Formula	Space group	System	Functional	Remark	Ionization energy [eV]	expt.
GaInN<sub>2</sub>	R3m, No. 160	(11-20) facet, 10.2 Å thick layer	vdW-DF-cx	-	5.24	-
rock-salt CaS	-	(001) facet, 11.3 Å thick layer	PW91	-	4.92	-
SSeZn<sub>2</sub>	R3m, No. 160	(11-20) facet, 4.0 Å thick layer	HSE06@PBE	-	6.76	-
Ge<sub>5</sub>S<sub>3</sub>Se<sub>5</sub>Sn<sub>3</sub>	Pm, No. 6	sheet, 2 ML	HSE06@PBE	doubtful	4.91	-
cubic ordered K0.5Rb0.5Au(110) slab	Fm-3m	14.5 Å film	DFT-PBE	-	3.41	-
rock-salt SrTe	Fm-3m, No. 225	(001) facet, 13.4 Å thick layer	SCAN	-	4.73	-
KBiS2	R-3m	(11-20) surface, 10.2 Å film	r2SCAN+rVV10	-	4.51	-
zinc-blende GeSi	F-43m, No. 216	(110) facet, d<sub>slab</sub> = 13.7 Å, hydrogen termination	rSCAN	-	4.64	-
matlockite-type BaClH	-	(100) facet, 11.1 Å thick layer	PBE+D3	-	4.75	-
AlGa<sub>2</sub>N<sub>3</sub>	Imm2, No. 44	(100) facet, 7.9 Å thick layer	PBE+D3(BJ)	-	5.55	-
KNaSe	F-43m	(110) surface, 12.9 Å film	HSE06@PBE	-	4.62	-
AlNO4	I-4	(100) surface, 6.9 Å film	PBE+D3	-	6.90	-
GaInSSe	R3m, No. 160	sheet, 4 ML	PBE0@PBE	doubtful	6.24	-
AsTl	F-43m, No. 216	(110) facet, 13.5 Å thick layer	DFT-r2SCAN	-	4.81	-
SeTeZn<sub>2</sub>	R3m, No. 160	(11-20) facet, 6.3 Å thick layer	HSE06@PBE	-	6.02	-
CdS<sub>4</sub>SeZn<sub>4</sub>	R3m, No. 160	(11-20) facet, 7.9 Å thick layer	DFT-PBEsol	-	5.99	-
CdTe	-	(110) facet, 4.5 Å thick layer	DFT-HSE06	-	5.78	ionisation energy 5.8 eV ((110) face)
S<sub>3</sub>Se<sub>4</sub>Sn<sub>8</sub>Te	-	sheet	DFT (LDA)	-	4.29	-
AgCl<sub>2</sub>Li	P4/mmm, No. 123	(110) facet, 13.3 Å thick layer	MS2	-	4.85	-
zinc-blende CSn	-	(110) facet, d<sub>slab</sub> = 3.6 Å, hydrogen termination	HSE06@PBE	-	5.49	-
Bi<sub>4</sub>ClO<sub>4</sub>P	C2/m, No. 12	(010) facet, 7.8 Å thick layer	DFT-PBE	-	4.53	-
InGaSe3	R3m	sheet, 1 layer	DFT-HSE06	doubtful	6.69	-
AlGaSb<sub>2</sub>	R3m, No. 160	(11-20) facet, 8.8 Å thick layer	PBE0@PBE	-	5.32	-
MgPbSe<sub>2</sub>	R-3m, No. 166	(11-20) facet, 8.1 Å thick layer	HSE06@PBE	-	5.55	-